Simulation summary

Task: estimate the SevenNet-l3i5 (machine-learned potential) result for Sc2NiPd (P4/mmm) (3 + 3 superlattice).
Answer: volume per atom 17.1 Å³/atom

Task: estimate the GGA-PBEsol result for CeAuGe (P63mc, #186).
Answer: unit-cell edge length a 4.401 Å, lattice constant c 7.780 Å, density ρ 10.43 g/cm^3, average distance from each atom to its closest neighbor 2.739 Å and avg. distance from Ge to its 3 NNs 2.565 Å
In experiments on CeAuGe (P63mc), a = 4.457, c = 7.91 Å (polycrystal, powder X-ray diffraction).

Q: What does HSE give for Mg2LaSmCu4 (P-3m1, #164) ((2,2) superlattice)?
A: The theoretical bandgap energy is 0.00 eV.

Task: estimate the GGA-PBEsol result for Sr3Pb3N2Bi2 (P-3m1, #164) ((2,2) superlattice).
Answer: E_form -0.39 eV per atom

Q: What does GGA-PBEsol give for Sc3InSe3S3 (R3, #146) ((2,2) superlattice)?
A: The E_form is -1.45 eV per atom.

Task: estimate the OFR2 result for CuGeAsTe (R3m, #160).
Answer: near-Fermi-level density of states (DOS, window half-width ≈ 0.4 eV) 0.297 states/eV per atom

Q: What does PET-OMat-S (machine-learned potential) give for IrSnSe (P21/c, #14)?
A: The Hill-averaged shear modulus GH is 68.43 GPa, the Young's modulus (Voigt–Reuss–Hill average) is 171.2 GPa, the νH is 0.251, the longitudinal wave speed cL in a polycrystal is 4.460 km s⁻¹, the transverse elastic wave velocity in the polycrystal is 2.572 km s⁻¹ and the Debye temperature derived from elastic moduli is 308.8 K.

Task: estimate the PET-OMAD-S (machine-learned potential) result for BiInAsP (R3m, #160) ((2,2) superlattice).
Answer: E_form 0.07 eV per atom

Task: estimate the r²SCAN result for La2PdPtGe4 (C2/m, #12) ((2,2) superlattice).
Answer: E_form -0.96 eV per atom

Q: What does MACE-MPA-0 (machine-learned potential) give for MgTaPtAu (P4/mmm, #123) ((2,2) superlattice)?
A: The bulk modulus K is 138 GPa.

Task: estimate the HSE result for HfTiNb4 (Amm2, #38) ((1,1) superlattice).
Answer: near-Fermi-level density of states (DOS, window half-width ≈ 0.4 eV) 1.079 states/eV per atom

Q: What does PET-OMat-S (machine-learned potential) give for BaAgSb (P63/mmc)?
A: The E_form is -0.77 eV per atom.

Q: What does r²SCAN give for Nb2V2Pt (P2/m) (1 + 1 superlattice)?
A: The volume per atom is 15.5 Å³/atom.

Q: What does HSE give for Ba2GaNbO6 (Fm-3m, #225)?
A: The E_form is -2.81 eV per atom.

Q: What does HSE12 give for Fe3AlSiGe (P4/mmm) (1 + 1 superlattice)?
A: The near-Fermi-level density of states (DOS, window half-width ≈ 0.4 eV) is 0.169 states/eV per atom.

Task: estimate the r²SCAN result for Sc3Hf (P21/m, #11) (remark: doubtful: the average over energy may be far from the value at the Fermi level itself, and can even change the other way).
Answer: near-Fermi-level density of states (DOS, window half-width ≈ 0.4 eV) 1.413 states/eV per atom